First-principles data

CdHgSe2 (#156), +2.4% uniaxial strain along [1-100], other dimensions held; PET-OMAD-S (machine-learned potential) (remark: without LO-TO splitting); top optical phonon 173 cm⁻¹
SrCeO3 (#156), +1.6% biaxial strain in the (0001) plane; DFT-PBE; static permittivity 33.6
NbWS3Se (#156); PBE+D3(BJ); lattice constant a 3.260 Å; lattice constant c 12.13 Å; density 6.720 g/cm³; mean distance to the nearest neighbour 2.458 Å; shortest distance from Nb to its first shell of neighbours 2.457 Å; longest distance from Nb to its first shell of neighbours 2.459 Å
SrTaZn4Sb4 (#10); MACE-MPA-0 (machine-learned potential) (remark: without LO-TO splitting); top optical phonon 165 cm⁻¹
CuCl, nanosheet; DFT (LDA) (remark: doubtful); hole mass (harmonic mean over directions) 2.113 m_e
Co3Cu4Pt (#156), +2.4% biaxial strain in the (0001) plane; DFT-PBEsol; lattice constant a 2.615 Å; lattice constant c 16.27 Å; density 10.79 g/cm³; mean distance to the nearest neighbour 2.486 Å; shortest distance from Co to its first shell of neighbours 2.377 Å; longest distance from Co to its first shell of neighbours 2.615 Å
VSeTe, nanosheet; DFT-PBE (remark: without LO-TO splitting); top optical phonon 319 cm⁻¹
W2Mo2S7Se (#8), +0.5% uniaxial strain along [001]; MACE-MPA-0+D3(BJ) (machine-learned potential); volume 18.3 Å³ per atom
YAgZnP2 (#156); DFT-PBEsol; shear modulus (Hill average) 42.38 GPa; Young's modulus (Hill average) 110.6 GPa; elastic constant C11 172.8 GPa; elastic constant C12 58.81 GPa; elastic constant C13 58.42 GPa
YLiOTe (#156); PBE0@PBE; calculated band gap 1.86 eV
L12 Fe3Pt (Pm-3m); DFT-PBE; volume 13.1 Å³ per atom [observed: volume = 14.49 Å³/atom (diffraction)]
fcc Co; DFT-PBEsol; elastic Debye temperature 538.4 K [observed: Debye temperature = 410 K (cubic)]
NaZn2In2 (#139); PET-OMat-S (machine-learned potential); elastic constant C11 29.78 GPa; elastic constant C12 38.66 GPa; elastic constant C13 24.05 GPa; elastic constant C33 66.07 GPa; elastic constant C44 12.00 GPa
K3MoF6 (#225), at 15 GPa; DFT-PBE; largest spin moment on one atom 1.523 μB
Ca2CeWS6 (P4/mmm); DFT-PBEsol (remark: doubtful); net moment 0.10 μB per atom
KCuH2O2 (#5), at 5 GPa; DFT-PBEsol; volume 11.2 Å³ per atom